- Zr3NbC4 (R-3m, No. 166), biaxially strained by +1% in the (0001) plane: DFT (PBE) unit-cell edge length a 3.319 angstrom, lattice constant c 32.06 angstrom, ρ 6.753 g cm⁻³, average nearest-neighbor distance 2.324 angstrom, shortest center-to-vertex distance in the Nb coordination polyhedron 2.287 angstrom, longest center-to-vertex distance in the Nb coordination polyhedron 2.287 angstrom
- L10 FePt (P4/mmm): DFT (PBE) unit-cell edge length a 2.726 angstrom, lattice constant c 3.767 angstrom, ρ 14.89 g cm⁻³, average nearest-neighbor distance 2.695 angstrom; vs expt.: a = 2.722, c = 3.7 Å; FePt (tetraferroplatinum, tetragonal, P4/mmm): density 15.16 g/cm³
- Mn4Co4CN (P4/mmm, No. 123), pressure: 1.5 GPa: DFT (PBEsol) unit-cell edge length a 3.677 angstrom, lattice constant c 7.523 angstrom, ρ 7.863 g cm⁻³, average nearest-neighbor distance 1.995 angstrom, shortest center-to-vertex distance in the Co coordination polyhedron 1.838 angstrom, longest center-to-vertex distance in the Co coordination polyhedron 2.647 angstrom
- ordered Sn0.2Ge0.8Te (Cm, No. 8): DFT (PBEsol) unit-cell edge length a 7.302 angstrom, b lattice parameter 21.11 angstrom, lattice constant c 4.255 angstrom, ρ 6.424 g cm⁻³, average nearest-neighbor distance 2.843 angstrom, ∠(a, c) of the conventional cell 124.4 deg
- WMoS4, sheet: DFT (PBEsol) unit-cell edge length a 3.144 angstrom, b lattice parameter 5.446 angstrom, average nearest-neighbor distance 2.393 angstrom, thickness between the outermost atoms 3.124 angstrom, shortest center-to-vertex distance in the Mo coordination polyhedron 2.393 angstrom, longest center-to-vertex distance in the Mo coordination polyhedron 2.398 angstrom
- Pb2HfTiO6 (P4/mmm, No. 123): DFT (PBE) unit-cell edge length a 4.093 angstrom, lattice constant c 8.086 angstrom, ρ 9.030 g cm⁻³, average nearest-neighbor distance 2.163 angstrom, shortest center-to-vertex distance in the O coordination polyhedron 1.928 angstrom, longest center-to-vertex distance in the O coordination polyhedron 2.115 angstrom
- cubic perovskite BaZrO3, biaxially strained by +1% in the (111) plane: DFT (PBE) unit-cell edge length a 4.247 angstrom, ρ 5.998 g cm⁻³, average nearest-neighbor distance 2.296 angstrom, shortest center-to-vertex distance in the O coordination polyhedron 2.123 angstrom, longest center-to-vertex distance in the O coordination polyhedron 2.123 angstrom, lattice strain Δd/d0 of the (111) planes -0.703 %; vs expt.: unstrained BaZrO3 (Pm-3m): density 6.26 g/cm³ (pycnometry); unstrained BaZrO3 (cubic perovskite, Pm-3m): a = 4.192 Å (powder, 300 K, X-ray diffraction)
- W2MoS3Se3 (Cm), +0.75% biaxial strain in the (001) plane: PBE+D3(BJ) unit-cell edge length a 16.84 angstrom, b lattice parameter 3.241 angstrom, lattice constant c 6.478 angstrom, ρ 7.808 g cm⁻³, average nearest-neighbor distance 2.451 angstrom, shortest center-to-vertex distance in the S coordination polyhedron 2.408 angstrom
- K4CuNiF8 (P4/mmm, No. 123): PBE+U unit-cell edge length a 4.107 angstrom, lattice constant c 13.14 angstrom
- Ba2HfPbO6 (P4/mmm, No. 123), uniaxially strained by +2.4% along [001]: r2SCAN meta-GGA unit-cell edge length a 4.211 angstrom, lattice constant c 8.647 angstrom, ρ 8.191 g cm⁻³, average nearest-neighbor distance 2.277 angstrom, shortest center-to-vertex distance in the O coordination polyhedron 2.096 angstrom, longest center-to-vertex distance in the O coordination polyhedron 2.228 angstrom
- Zn2SeTe (P2), +1.2% biaxial strain in the (100) plane: DFT (PBEsol) unit-cell edge length a 7.036 angstrom, b lattice parameter 4.156 angstrom, lattice constant c 9.387 angstrom, ρ 6.122 g cm⁻³, average nearest-neighbor distance 2.530 angstrom, shortest center-to-vertex distance in the Te coordination polyhedron 2.625 angstrom
- Ag3Cu2PdSn2 (R3m, No. 160): DFT (PBEsol) unit-cell edge length a 4.525 angstrom, lattice constant c 22.28 angstrom, ρ 10.02 g cm⁻³, average nearest-neighbor distance 2.749 angstrom
- HfNb2MoN4 (P2/m, No. 10), biaxially strained by +2% in the (001) plane: DFT (PBEsol) unit-cell edge length a 5.138 angstrom, b lattice parameter 2.984 angstrom, lattice constant c 5.724 angstrom, ρ 9.771 g cm⁻³, average nearest-neighbor distance 2.224 angstrom, shortest center-to-vertex distance in the Nb coordination polyhedron 2.226 angstrom
- ordered Sn0.25Si0.25Ge0.5 (P3m1, No. 156), biaxially strained by +0.75% in the (0001) plane: DFT (PBEsol) unit-cell edge length a 4.132 angstrom, lattice constant c 20.31 angstrom, ρ 4.845 g cm⁻³, average nearest-neighbor distance 2.483 angstrom, shortest center-to-vertex distance in the Sn coordination polyhedron 2.582 angstrom, longest center-to-vertex distance in the Sn coordination polyhedron 2.655 angstrom
- FeOs2VO8 (Cmcm): PBE+U unit-cell edge length a 5.772 angstrom, b lattice parameter 13.75 angstrom, lattice constant c 6.564 angstrom
- VP2O7 (P21): DFT (PBE) unit-cell edge length a 4.858 angstrom, b lattice parameter 8.112 angstrom, lattice constant c 6.883 angstrom, ρ 2.847 g cm⁻³, average nearest-neighbor distance 1.573 angstrom, ∠(a, c) of the conventional cell 104.7 deg; vs expt.: a = 4.772, b = 7.871, c = 6.862 Å (powder, diffraction, on the paper's own axes)
- ordered Cd0.5Zn0.5S (R3m, No. 160): DFT (PBE) unit-cell edge length a 4.004 angstrom, lattice constant c 19.82 angstrom, ρ 4.380 g cm⁻³, average nearest-neighbor distance 2.407 angstrom, shortest center-to-vertex distance in the S coordination polyhedron 2.346 angstrom, longest center-to-vertex distance in the S coordination polyhedron 2.549 angstrom
- Cr3Nb3C4 (P-3m1), at 5 GPa: DFT (PBEsol) (remark: doubtful) unit-cell edge length a 3.014 angstrom, lattice constant c 14.04 angstrom, ρ 7.254 g cm⁻³, average nearest-neighbor distance 2.048 angstrom
- ordered Cs0.75Rb0.25 (Fm-3m, No. 225): DFT (PBEsol) unit-cell edge length a 11.76 angstrom, ρ 1.978 g cm⁻³, average nearest-neighbor distance 5.092 angstrom, shortest center-to-vertex distance in the Cs coordination polyhedron 5.092 angstrom, longest center-to-vertex distance in the Cs coordination polyhedron 5.092 angstrom
- NbW3Si8 (Cmmm, No. 65), uniaxially strained by -1% along [010]: DFT (PBEsol) unit-cell edge length a 4.558 angstrom, b lattice parameter 7.824 angstrom, lattice constant c 9.109 angstrom, ρ 8.885 g cm⁻³, average nearest-neighbor distance 2.603 angstrom, shortest center-to-vertex distance in the Si coordination polyhedron 2.601 angstrom
- TiO2 (P3_121, No. 152): DFT (PBE) unit-cell edge length a 5.751 angstrom, lattice constant c 6.320 angstrom, ρ 2.198 g cm⁻³, average nearest-neighbor distance 1.820 angstrom, shortest center-to-vertex distance in the O coordination polyhedron 1.820 angstrom, longest center-to-vertex distance in the O coordination polyhedron 1.821 angstrom; vs expt.: TiO2 (tetragonal): density 4.24 g/cm³ (X-ray)
- gamma-MgH2 (Pbcn): DFT (PBE) unit-cell edge length a 4.496 angstrom, b lattice parameter 5.432 angstrom, lattice constant c 4.919 angstrom, ρ 1.455 g cm⁻³, average nearest-neighbor distance 1.914 angstrom, shortest center-to-vertex distance in the Mg coordination polyhedron 1.914 angstrom; vs expt.: a = 4.521, b = 5.438, c = 4.934 Å (295 K, powder diffraction, on the paper's own axes); MgH2 (P42/mnm): density 1.44 g/cm³
- LaRe3Si2 (P6/mmm), +3% biaxial strain in the (0001) plane: DFT (PBEsol) unit-cell edge length a 5.599 angstrom, lattice constant c 3.895 angstrom, ρ 11.84 g cm⁻³, average nearest-neighbor distance 2.648 angstrom, shortest center-to-vertex distance in the Si coordination polyhedron 2.531 angstrom, longest center-to-vertex distance in the Si coordination polyhedron 2.531 angstrom
- CaVGeO5 (C2/c, No. 15): PBE+U unit-cell edge length a 6.762 angstrom, b lattice parameter 8.953 angstrom, lattice constant c 7.135 angstrom, ∠(a, c) of the conventional cell 113.8 deg
- ordered Ge1.5Si1.5N4 (Pm, No. 6), uniaxially strained by +1% along [001]: DFT (PBEsol) unit-cell edge length a 7.848 angstrom, b lattice parameter 3.003 angstrom, lattice constant c 7.937 angstrom, ρ 4.244 g cm⁻³, average nearest-neighbor distance 1.771 angstrom, shortest center-to-vertex distance in the Ge coordination polyhedron 1.821 angstrom
- TaP (P63/mmc), at 5 GPa: DFT (PBE) unit-cell edge length a 3.262 angstrom, lattice constant c 6.709 angstrom, ρ 11.38 g cm⁻³, average nearest-neighbor distance 2.522 angstrom, shortest center-to-vertex distance in the P coordination polyhedron 2.522 angstrom, longest center-to-vertex distance in the P coordination polyhedron 2.522 angstrom; vs expt.: TaP (tetragonal, I41md) at ambient pressure: density 11.15 g/cm³
- Cr3S4-type Fe3Se4, ferromagnetic order: DFT (PBE) unit-cell edge length a 12.31 angstrom, b lattice parameter 3.420 angstrom, lattice constant c 6.092 angstrom, ρ 7.009 g cm⁻³, average nearest-neighbor distance 2.393 angstrom, ∠(a, c) of the conventional cell 116.7 deg; vs expt.: Fe3Se4 (C2/m): b = 3.532 Å (powder, diffraction, on the paper's own axes); Fe3Se4 (monoclinic, pseudo NiAs type, C2/m): density 6.52 g/cm³ (powder, 293 K, X-ray density from cell, neutron diffraction)
- W2Mo2S5Se3 (Pm, No. 6): PBE+D3(BJ) unit-cell edge length a 5.533 angstrom, b lattice parameter 3.200 angstrom, lattice constant c 12.44 angstrom, ρ 7.215 g cm⁻³, average nearest-neighbor distance 2.432 angstrom, ∠(a, c) of the conventional cell 90.49 deg
- β-Lu2Si2O7, biaxially strained by +1% in the (001) plane: DFT (PBE) unit-cell edge length a 6.831 angstrom, b lattice parameter 8.958 angstrom, lattice constant c 4.715 angstrom, ρ 6.110 g cm⁻³, average nearest-neighbor distance 1.748 angstrom, shortest center-to-vertex distance in the Si coordination polyhedron 1.643 angstrom; vs expt.: Lu2Si2O7 (C2/m): a = 6.762, b = 8.835, c = 4.711 Å (293 K, X-ray diffraction, on the paper's own axes); unstrained Lu2Si2O7 (thortveitite type, monoclinic, C2/m): density 6.23 g/cm³
- cristobalite-type BPO4, uniaxially strained by -0.5% along [110]: DFT (PBE) unit-cell edge length a 4.427 angstrom, lattice constant c 6.721 angstrom, ρ 2.667 g cm⁻³, average nearest-neighbor distance 1.485 angstrom, shortest center-to-vertex distance in the O coordination polyhedron 1.473 angstrom, longest center-to-vertex distance in the O coordination polyhedron 1.543 angstrom; vs expt.: unstrained BPO4 (high-cristobalite type, I-4): a = 4.332, c = 6.64 Å (X-ray diffraction), density 2.802 g/cm³ (X-ray density)
- Sc5Al3N8 (R-3m), at 12 GPa: r2SCAN meta-GGA unit-cell edge length a 3.030 angstrom, lattice constant c 59.05 angstrom, ρ 4.433 g cm⁻³, average nearest-neighbor distance 2.118 angstrom, shortest center-to-vertex distance in the N coordination polyhedron 2.068 angstrom, longest center-to-vertex distance in the N coordination polyhedron 2.184 angstrom
- ordered Ta0.5Nb0.5Ni3 (Pmm2, No. 25), biaxially strained by +0.75% in the (100) plane: DFT (PBE) unit-cell edge length a 4.227 angstrom, b lattice parameter 5.152 angstrom, lattice constant c 4.586 angstrom, ρ 10.41 g cm⁻³, average nearest-neighbor distance 2.553 angstrom, shortest center-to-vertex distance in the Ta coordination polyhedron 2.580 angstrom